Simulation summary

rev-vdW-DF2 gives ring fragment cyclo[CH₂CH₂CH₂CH₂CH] adsorbed on the Si-terminated Mo₃Si(110) facet an adsorbate net charge from Bader charge analysis of -0.60 e, a ΔWF on adsorption, 1.35 nm² per adsorbate of -0.38 eV and a highest harmonic vibrational frequency of the adsorbate of 2993 cm-1. transition-state theory with Eckart tunneling on PBE0-D3(BJ)//ωB97X-D3(BJ) predicts that the gas-phase addition MoO2(acac)2 + HCl → MoO(acac)2(OH)Cl (acac: acetylacetonate) (remark: not checked against measurements; part of the path wasn't followed, so the barrier may be higher; may be far slower at low pressure) has a log10(k_∞/cm³ molecule⁻¹ s⁻¹) at 100 °C of -23.8, a log10(k_∞/cm³ molecule⁻¹ s⁻¹) at 200 °C of -21.8, a log10(k_∞/cm³ molecule⁻¹ s⁻¹) at 300 °C of -20.5 and a log10(k_∞/cm³ molecule⁻¹ s⁻¹) at 400 °C of -19.5. r2SCAN meta-GGA predicts that an O atom (neighbours Ga at 2.05 Å (which has 5 O), In at 2.16 Å (5 O), In at 2.21 Å (4 O), In at 2.23 Å (5 O); 2.44 Å from the defect) at an O vacancy (charge 0; the missing O was bonded to 2 In and 1 Ga; nearest metals In at 2.4 Å, In at 2.5 Å, Ga at 3.1 Å, Ga at 3.4 Å and In at 3.5 Å) in low-density amorphous structure of InGaZnO₄ at 5.24 grams per cubic centimetre (remark: not checked against measurements; a learned potential made the glass; with the core hole its sign may differ) has an O 1s binding energy shift in the initial-state approximation, relative to the O mean in the pristine film of 0.77 eV and an initial-state O 1s core-level shift (CLS) from the same atom's binding energy in the pristine structure of 0.66 eV. In experiments on ZrNi3 (P63/mmc), a = 5.309, c = 4.303 Å (diffraction). r2SCAN meta-GGA predicts that D019 ZrNi₃ (P6₃/mmc, hexagonal) has an a-axis lattice constant of 5.268 Å and a c-axis lattice parameter of 4.268 Å. HSE06 hybrid DFT predicts that Pca2₁ ZrO₂ with Al on 3.12% and Ta on 3.12% of the cation sites (stress-free, Zr₃₀AlTaO₆₄ SQS supercell, one configuration) (remark: not checked against measurements) has a calculated E_g (counting any defect levels) of 5.3 eV. r2SCAN-D4/SMD//B3LYP-D4 gives the aqueous cleavage of the Ge-Si bond of GeH2(SiH3)-SiH3 (a cluster model of SiGe) by water (helped by ethylenediamine) (3 further explicit waters, etchant at 1 mol/L, direct path with no adduct) (remark: this method missed its lab check) a ΔG(separated reactants → reactant complex) at 25 °C of 23.6 kJ/mol, a Gibbs free energy of the intermediate (bond cleaved, new group on the central atom) relative to the separated reactants at 25 °C of 131.7 kJ/mol, a G_rel of the 2nd TS (H transfer, 25 °C, reference: reactants at infinite separation) of 125.5 kJ/mol and a ΔG of the product complex vs. separated reactants (25 °C) of 36.4 kJ/mol. PBE0-D3(BJ) on r2SCAN+rVV10 geometries predicts that one Ne atom in amorphous H₁₂Si₁₀₈ (a-Si:H, 10 at.% H) (most stable site in a single supercell, center 2.24 Å from the nearest unperturbed host atom, shortest guest–host distance d(Ne–H) = 2.36 Å) (remark: not checked against measurements; a learned potential made the glass) has an incorporation energy relative to the isolated gas species (negative if bound) of 0.03 eV. r2SCAN+rVV10 predicts that a C atom (in C13H17HfO; bonded to H, 2 C and Hf; C-C 1.41 to 1.42 Å, C-Hf 2.55 Å; one of 4 alike) of the adsorbed product of the step O-H* + Hf(MeCp)2Me(OMe) → O-Hf(MeCp)2(OMe)* + CH4 on hydroxylated α-Al2O3(0001), with 15.3 bridging OH per nm² (coverage 0.73 per nm²) (remark: the product may have lower forms) has a C–H bond length of 1.08 Å and a perpendicular height above the outermost heavy atom of the adsorbate-free substrate of 4.2 Å. r2SCAN+rVV10 predicts that a slab model of the monoclinic Hf₀.₅Zr₀.₅O₂ (100) surface (P21/c, free-standing, 6 cation layers) (hafnium and zirconium occupying alternate planes, 2 NH₃ added to each face of the 27 Å² cell) (remark: not checked against measurements; sensitive to the arrangement of H) has an abs(E_vac(top face) − E_vac(bottom face)) of 0.01 eV and a Δ(E_vac − E_VBM) relative to the bare film (bulk VBM, mean of the two faces) of -3.37 eV. r2SCAN+rVV10//PBE0-D3(BJ) predicts that the gas-phase reaction cymene → cyclo[C(CH3)CHCHC(CHCH3)CHCH] + CH3 (cymene: p-cymene) has a ΔH_rxn at 298 K of 278.8 kJ/mol. LAK on r2SCAN geometries gives a Ga atom (bonded to 5 O at 1.87 to 2.08 Å) in amorphous In-Ga-Zn oxide (In:Ga:Zn = 3:2:1) (defect-free, quenched sample 1) (remark: such values missed their lab check; a learned potential made the glass; the sign means little, as η is near 1) a ⁷¹Ga quadrupolar coupling constant C_Q of 3.2 MHz. r2SCAN meta-GGA predicts that a free-standing (101̄0) nanofilm (thickness 0.76 nm) of WC (P6̄m2, hexagonal) (asymmetric slab of 6 atomic layers, C-terminated top surface, T = 300 K, transport along [0001], projected onto atomic spheres) (remark: a lower magnetic state may have been missed; magnetic here, unlike the bulk, perhaps spuriously; functionals differ widely on its moments) has a relative contribution of atomic layer 1 from the top (carbon) to the ballistic conductance of 9.7 %, a relative contribution of atomic layer 2 from the top (tungsten) to the ballistic conductance of 12.3 %, a relative contribution of atomic layer 3 from the top (carbon) to the ballistic conductance of 3.4 %, a relative contribution of atomic layer 4 from the top (tungsten) to the ballistic conductance of 14.9 %, a relative contribution of atomic layer 5 from the top (carbon) to the ballistic conductance of 3.9 % and a relative contribution of atomic layer 6 from the top (tungsten) to the ballistic conductance of 55.9 %.